Simulation summary

## tetragonal perovskite lead titanate, at 4 GPa
PBE results
cell volume per atom: 13 A^3/atom
measured: PbTiO3 (P4mm) at ambient pressure: volume = 12.68 Å³/atom (298 K, diffraction)